- Ni$_{2}$MnV$_{3}$(PO$_{4}$)$_{6}$ in #1: HSE06 hybrid DFT calculated bandgap 1.60 eV
- Ba$_{3}$(BO$_{3}$)As in #194: GW (G0W0@r2SCAN) calculated bandgap 2.96 eV
- Cs4CaMn3F12 in Im-3m: HSE06 hybrid DFT calculated bandgap 6.01 eV
- C4H2N3S2 in P-1: HSE06 hybrid DFT calculated bandgap 0.92 eV
- Tl$_{2}$SbF$_{5}$ in #63: HSE06 hybrid DFT calculated bandgap 4.43 eV
- C$_{6}$H$_{4}$Ag$_{2}$N$_{4}$ in #14: HSE06 hybrid DFT calculated bandgap 3.41 eV
- FeNi3Ir2 in P-1: HSE06 hybrid DFT calculated bandgap 0.00 eV
- C$_{10}$H$_{22}$O$_{2}$Sn in #2: HSE06 hybrid DFT calculated bandgap 4.41 eV
- CuFeIBr$_{3}$ in #1: r2SCAN+U+rVV10 calculated bandgap 1.01 eV
- CaZrAs$_{2}$ in #166: HSE06 hybrid DFT calculated bandgap 0.00 eV
- Na$_{3}$La$_{2}$TiS$_{6}$ in #12: HSE06 hybrid DFT calculated bandgap 2.26 eV
- RbCmTe$_{4}$ in #125: HSE06 hybrid DFT calculated bandgap 0.81 eV
- TaRhSe4 in Pmn21: r2SCAN+rVV10 calculated bandgap 0.24 eV
- Mn in #12: r2SCAN meta-GGA calculated bandgap 0.00 eV; vs lab value: Mn (P4132): band gap 0 eV (a metal, no gap)
- Ca$_{5}$Mn$_{8}$O$_{13}$ in #160: HSE06 hybrid DFT calculated bandgap 3.12 eV
- Ca$_{3}$Fe$_{2}$W$_{2}$O$_{12}$ in #6: r2SCAN+U calculated bandgap 2.52 eV